r2SCAN predicts that the (1 0 0) facet of zinc metasilicate (space group #67) has a surface energy of 0.9 J/m².
r2SCAN+rVV10 gives ordered Na$_{0.5}$Li$_{0.5}$GaTe$_2$ (space group #82) a volume of 32 Å³ per atom.
r2SCAN predicts that the (0001) facet of ZnGeWO$_6$ (space group #149) (remark: may be polar) has a surface energy of 1.5 J/m².
HSE06 gives Sr$_5$As$_2$O$_8$ (space group #31) a computed least direct gap of 4.29 eV and a density of 4.38 g/cm³.
r2SCAN gives the (1 0 0) facet of zircon (ZrSiO$_4$) an ionization potential of 7.7 eV.
r2SCAN predicts that Pt$_8$Al (space group #65) has a density of 19.46 g/cm³, an energy above competing phases of 19 meV/atom, a cohesive energy of 5.77 eV/atom and a states at Fermi level of 1.20 per eV per atom.
r2SCAN+rVV10 predicts that the (1 0 0) facet of Tl$_2$Nb$_4$O$_{11}$ (space group #5) (against: water) has a semilocal ionisation energy of 6.01 eV and a semilocal electron affinity of 3.76 eV.
r2SCAN predicts that the (221) surface of SrCuGa (space group P213) has a surface energy of 0.9 J/m².
r2SCAN predicts that the (120) surface of Sr7Sn23Sb2O32 (space group P1) (remark: may be polar) has a surface energy of 0.4 J/m².
r2SCAN gives the (10$\bar{1}$1) facet of Mo$_3$N$_2$ (space group #166) a surface energy of 2.6 J/m².
r2SCAN gives Ti$_2$VO$_4$ (space group #74) a density of 4.55 g/cm³, a cohesive energy of 6.47 eV/atom and a states at Fermi level of 0.275 per eV per atom.
r2SCAN gives Ba$_{38}$O$_{39}$ (space group #87) (remark: the magnetic order is undecided) a largest atomic moment of 0.23 μB, a magnetisation of 0.01 T, a size of the spin polarisation at Fermi level of 27 % and a lead of parallel spins over the best other order of 0.0 meV per magnetic atom.
r2SCAN gives FeCo$_4$ (space group #87) a largest atomic moment of 2.99 μB, a magnetisation of 2.20 T, a size of the spin polarisation at Fermi level of 64 % and a lead of parallel spins over the best other order of 318 meV per magnetic atom. Experimentally, Fe0.2Co0.8 (alloy) has a saturation moment per atom of 1.95 μB.
r2SCAN predicts that pyrochlore Hg$_2$Ta$_2$O$_7$ has a density of 10.08 g/cm³, an energy above competing phases of -24 meV/atom and a cohesive energy of 5.46 eV/atom.
r2SCAN+rVV10 predicts that corundum-type V2O3 (space group R-3c) has a volume of 10 Å³ per atom. When V2O3 (R-3c) is measured, the volume is 9.88 Å³/atom (diffraction).
r2SCAN gives CsTi$_2$Ru$_4$As$_2$ (space group #139) a density of 7.01 g/cm³, an energy above competing phases of 139 meV/atom, a cohesive energy of 5.06 eV/atom and a states at Fermi level of 0.39 per eV per atom.